First-principles data

Within r²SCAN, MoPd5Zn4 (P4/mmm) is found to have a mean Bader charge (Mo) of 0.69 e, a mean Bader charge (Pd) of -0.50 e and a mean Bader charge (Zn) of 0.45 e.
Experimentally, PbS6Ta3 (P63/mcm) has a band gap of 0 eV (a metal, no gap). PbS6Ta3 (P63/mcm) was studied in HSE06, where its computed band gap equals 0.00 eV.